Formula; Symmetry; Case; experiment; Theory; Average volume per atom [Å3/atom]
BN; F-43m; -1% biaxial strain in the (111) plane; unstrained BN (F-43m): volume 5.91 Å³/atom (diffraction); PET-OMat-S (machine-learned potential); 5.8